Calculated properties

According to PBEsol, VWO<sub>5</sub> in #38 has an average DOS within approximately ±0.2 eV of the Fermi level of 0.373 states/eV per atom, an electron spin polarization in an energy window around E<sub>F</sub> of 65.90 % and a largest local magnetic moment (spin contribution) of 0.696 Bohr magnetons.

According to rSCAN, GaTa in Cmmm (-3% uniaxial strain along [010]) has an average DOS within approximately ±0.2 eV of the Fermi level of 0.348 states/eV per atom, a mean Fermi velocity ⟨v<sub>F</sub>⟩ of 6.146 10⁵ m/s and a σ (uniaxial, tension positive) of -3.376 GPa.

According to PBEsol, B2 MnNi in Pm-3m (on the lattice of MnZn) has an average DOS within approximately ±0.2 eV of the Fermi level of 0.759 states/eV per atom, a mean Fermi velocity ⟨v<sub>F</sub>⟩ of 3.671 10⁵ m/s, an electron spin polarization in an energy window around E<sub>F</sub> of -55.08 % and a largest local magnetic moment (spin contribution) of 3.557 Bohr magnetons.

At the PBEsol level, TiTaNbMo3 in Cmm2 shows an average DOS within approximately ±0.2 eV of the Fermi level of 0.929 states/eV per atom.

According to r2SCAN+rVV10, NbPBr in #156 (same cell size and shape as NbAsBr) has an average DOS within approximately ±0.2 eV of the Fermi level of 0.961 states/eV per atom and a mean Fermi velocity ⟨v<sub>F</sub>⟩ of 2.587 10⁵ m/s.

According to PBEsol, Cr<sub>3</sub>PtSeTe<sub>3</sub> in #156 has an average DOS within approximately ±0.2 eV of the Fermi level of 0.600 states/eV per atom, an electron spin polarization in an energy window around E<sub>F</sub> of 42.08 % and a largest local magnetic moment (spin contribution) of 3.256 Bohr magnetons.

According to revPBE, Zr2Mo2Si3Ge in Pm has an average DOS within approximately ±0.2 eV of the Fermi level of 0.753 states/eV per atom.

At the LDA (VWN) level, WMoIrPt in Pmm2 (-2% uniaxial strain along [001]) shows an average DOS within approximately ±0.2 eV of the Fermi level of 0.522 states/eV per atom and a mean Fermi velocity ⟨v<sub>F</sub>⟩ of 5.221 10⁵ m/s.

At the PBE level, ZrRuSi in #189 shows an average DOS within approximately ±0.2 eV of the Fermi level of 0.461 states/eV per atom.

According to PBEsol, Ba<sub>2</sub>RuTaO<sub>6</sub> in #225 has an average DOS within approximately ±0.2 eV of the Fermi level of 0.347 states/eV per atom, an electron spin polarization in an energy window around E<sub>F</sub> of -78.41 % and a largest local magnetic moment (spin contribution) of 0.577 Bohr magnetons.

According to PBEsol, Li<sub>3</sub>Sb in #123 has an average DOS within approximately ±0.2 eV of the Fermi level of 0.457 states/eV per atom and a mean Fermi velocity ⟨v<sub>F</sub>⟩ of 5.546 10⁵ m/s.

According to PBEsol, Al<sub>2</sub>NP in #115 ((110) plane strained biaxially by +1.6%) (remark: doubtful) has an average DOS within approximately ±0.2 eV of the Fermi level of 0.108 states/eV per atom.

According to PBEsol, AgSn<sub>2</sub> in #225 (remark: doubtful) has an average DOS within approximately ±0.2 eV of the Fermi level of 0.534 states/eV per atom and a mean Fermi velocity ⟨v<sub>F</sub>⟩ of 10.22 10⁵ m/s.

At the LDA level, NiPtCuAl in F-43m shows an average DOS within approximately ±0.2 eV of the Fermi level of 0.499 states/eV per atom and a mean Fermi velocity ⟨v<sub>F</sub>⟩ of 6.405 10⁵ m/s.

At the LDA (VWN) level, VAuZn2 in P4/mmm (on the lattice of MnAuZn2) shows an average DOS within approximately ±0.2 eV of the Fermi level of 0.558 states/eV per atom and a mean Fermi velocity ⟨v<sub>F</sub>⟩ of 4.111 10⁵ m/s.

At the r2SCAN level, NbMoN<sub>2</sub> in #187 (same cell size and shape as HfMoN<sub>2</sub>) shows an average DOS within approximately ±0.2 eV of the Fermi level of 0.491 states/eV per atom and a mean Fermi velocity ⟨v<sub>F</sub>⟩ of 3.751 10⁵ m/s.

At the PBEsol level, MoGeNi in #107 (same cell size and shape as MoGeSi) shows an average DOS within approximately ±0.2 eV of the Fermi level of 1.086 states/eV per atom and a mean Fermi velocity ⟨v<sub>F</sub>⟩ of 2.872 10⁵ m/s.

At the PBEsol level, CuInO<sub>3</sub> in #160 shows an average DOS within approximately ±0.2 eV of the Fermi level of 0.375 states/eV per atom.

According to PBEsol, NbCrN<sub>2</sub> in #156 has an average DOS within approximately ±0.2 eV of the Fermi level of 0.525 states/eV per atom, a mean Fermi velocity ⟨v<sub>F</sub>⟩ of 3.360 10⁵ m/s, an electron spin polarization in an energy window around E<sub>F</sub> of -13.29 % and a largest local magnetic moment (spin contribution) of 1.405 Bohr magnetons.

At the PBE+D2 level, Te in #12 shows an average DOS within approximately ±0.2 eV of the Fermi level of 0.493 states/eV per atom and a total-energy difference E − E_P3121 of 26.23 meV per atom.

At the PBEsol level, HfSeTe in #187 shows an average DOS within approximately ±0.2 eV of the Fermi level of 0.352 states/eV per atom.

According to PBEsol, rock-salt HgTe in #225 has an average DOS within approximately ±0.2 eV of the Fermi level of 0.553 states/eV per atom, a mean Fermi velocity ⟨v<sub>F</sub>⟩ of 8.906 10⁵ m/s, a G<sub>H</sub> of 20.07 GPa, a Young's modulus (Voigt–Reuss–Hill average) of 54.21 GPa, a Hill-averaged Poisson ratio of 0.350 and a polycrystalline longitudinal elastic wave velocity v<sub>l</sub> of 2.941 km/s. Measurements on HgTe (F-43m) find a shear modulus of 14.6 GPa (290 K, Hill average from single-crystal stiffnesses), a Young's modulus of 39.4 GPa (290 K, Hill average from single-crystal stiffnesses), a Poisson's ratio of 0.344 (isotropic average of measured elastic constants) and a longitudinal speed of sound of 2.76 km/s (298 K).

At the PBE level, Ta<sub>6</sub>CN<sub>2</sub> in #149 ((10-10) plane strained biaxially by -1.6%) shows an average DOS within approximately ±0.2 eV of the Fermi level of 0.301 states/eV per atom, an energy relative to the unstrained structure of 12.50 meV per atom and a ⟨σ<sub>∥</sub>⟩ (tension positive) of -9.220 GPa.

At the LAK level, BiTe in #225 shows an average DOS within approximately ±0.2 eV of the Fermi level of 0.830 states/eV per atom and a mean Fermi velocity ⟨v<sub>F</sub>⟩ of 11.75 10⁵ m/s.

According to PBEsol, NiAs-type NiTe in #194 (remark: doubtful) has an average DOS within approximately ±0.2 eV of the Fermi level of 0.535 states/eV per atom and a mean Fermi velocity ⟨v<sub>F</sub>⟩ of 5.191 10⁵ m/s.

According to LDA, MgIn in R-3m has an average DOS within approximately ±0.2 eV of the Fermi level of 0.361 states/eV per atom and a mean Fermi velocity ⟨v<sub>F</sub>⟩ of 12.44 10⁵ m/s.

According to PBEsol, AlV in #187 ((0001) plane strained biaxially by +1.5%) has an average DOS within approximately ±0.2 eV of the Fermi level of 0.706 states/eV per atom, an energy relative to the unstrained structure of 6.551 meV per atom and a ⟨σ<sub>∥</sub>⟩ (tension positive) of 4.867 GPa.

At the LDA level, Al<sub>3</sub>Cu<sub>5</sub> in #10 (same cell size and shape as Ni<sub>3</sub>Cu<sub>5</sub>) shows an average DOS within approximately ±0.2 eV of the Fermi level of 0.212 states/eV per atom.

At the rSCAN level, CoNi<sub>3</sub>Ge<sub>2</sub>Si<sub>2</sub> in #6 ((001) plane strained biaxially by -2.25%) shows an average DOS within approximately ±0.2 eV of the Fermi level of 0.298 states/eV per atom.

At the PBEsol level, Hf4Al2CN in P-3m1 (-2.4% biaxial strain in the (0001) plane) shows an average DOS within approximately ±0.2 eV of the Fermi level of 0.347 states/eV per atom.

At the BLYP level, ordered Zr<sub>0.5</sub>Hf<sub>0.5</sub>Si<sub>0.5</sub>Ge<sub>0.5</sub> in #25 shows an average DOS within approximately ±0.2 eV of the Fermi level of 0.378 states/eV per atom.

According to PBE, Ru<sub>7</sub>Ni<sub>3</sub> in #38 ((100) plane strained biaxially by +1.6%) has an average DOS within approximately ±0.2 eV of the Fermi level of 1.227 states/eV per atom, an energy relative to the unstrained structure of 10.65 meV per atom and a ⟨σ<sub>∥</sub>⟩ (tension positive) of 8.062 GPa.